Calculations on Ba2OsN2 (I4/mmm) with DFT-r2SCAN yield a mean atomic volume of 22.9 Å^3/atom. Calculations on LaScO (P4/nmm) (on the lattice of LaAlO) with MACE-MPA-0 (machine-learned potential) yield a c$_{44}$ of 6.99 GPa, a Poisson's ratio (Voigt–Reuss–Hill average) of 0.347, an aggregate compressional wave velocity V$_P$ of 3.537 km s⁻¹, a shear sound speed (polycrystalline) of 1.714 km s⁻¹ and an elastic Debye temperature θ$_D$ of 204.1 K. Calculations on TiNb$_3$S$_4$Se$_4$ (P3m1, no. 156) (at 3 gigapascals) with rVV10 yield a DOS within ~0.4 eV of E$_F$ of 0.596 states/eV per atom, a spin polarisation near the Fermi level of -3.64 % and a largest local magnetic moment (spin contribution) of 0.278 μ_B. Calculations on Zn$_3$InAlTe$_6$ (R3, no. 146) with DFT-r2SCAN yield a calculated band-gap energy of 1.57 eV. With MACE-MPA-0 (machine-learned potential), we obtain for CoPd2AuIn2 (P-4m2) a heat of formation of -0.13 eV/atom. With DFT (LDA), we obtain for Be2BO3H (R-3c) an electron effective mass m* of 1.34 m_0. With MS-B86bl, we obtain for SrCuSe$_2$ (P4/mmm, no. 123) a DOS within ~0.2 eV of E$_F$ of 0.285 states/eV per atom and an average Fermi velocity of 7.457 10⁵ m/s. Calculations on LaLuO$_3$ (lanthanum lutetium oxide) (P3m1, no. 156) (uniaxially strained by +1.5% along [11$\bar{2}$0]) with DFT-PBEsol yield a min. optical phonon freq. at Γ (imag. as negative) of 99.00 cm^-1, a one-third of the trace of the high-frequency dielectric tensor of 4.776 and a n$_{avg}$ (long-wavelength limit, mean over directions) of 2.185. Calculations on NiMoSb$_2$ (P6$_3$/mmc, no. 194) with MACE-MPA-0 (machine-learned potential) yield a min. optical phonon freq. at Γ (imag. as negative) of 82.35 cm^-1. Calculations on Cs2FeBrF6 (I4/mmm) (spins ferromagnetic) with N12-SX yield a calculated band-gap energy of 2.49 eV. Calculations on MnAgTl2Te4 (I-42m) with DFT-r2SCAN yield a DOS within ~0.2 eV of E$_F$ of 0.368 states/eV per atom, a spin polarisation near the Fermi level of -60.74 %, a polycrystalline shear modulus in the Voigt-Reuss-Hill approximation of 8.30 GPa, a Hill Young's modulus E$_H$ of 22.96 GPa, a c$_{11}$ of 43.38 GPa and a c$_{12}$ of 28.76 GPa. Calculations on Ba$_2$CaSn$_2$O$_7$ (I4/mmm, no. 139) (at 10 gigapascals) with DFT-PBEsol yield a calculated smallest valence-to-conduction band gap at the same k-point of 3.432 eV. Calculations on HfAu$_5$ (Cmmm, no. 65) with vdW-DF-cx yield a calculated band-gap energy of 0.00 eV. With PET-OMat-S (machine-learned potential), we obtain for LaFeGa$_3$ (I4mm, no. 107) (remark: doubtful: it relaxed to a cell whose proportions differ from the given one's by over 8%) a c$_{44}$ of 31.67 GPa, a Poisson's ratio (Voigt–Reuss–Hill average) of 0.342, an aggregate compressional wave velocity V$_P$ of 3.783 km s⁻¹, a shear sound speed (polycrystalline) of 1.854 km s⁻¹ and an elastic Debye temperature θ$_D$ of 230.0 K. With DFT-PBEsol, we obtain for Sr$_2$FeWO$_6$ (strontium iron tungstate) (Fm$\bar{3}$m, no. 225) (NSP calculation) (remark: doubtful) an energy relative to the ferromagnetically initialized state of -253.5 meV per Fe atom. With DFT (LDA), we obtain for PbS (lead(II) sulfide) (Cmcm, no. 63) (at 2 gigapascals) a mean atomic volume of 23.3 Å^3/atom. In the lab, PbS (Fm-3m) at ambient pressure shows a volume of 25.98 Å³/atom (200 K, diffraction).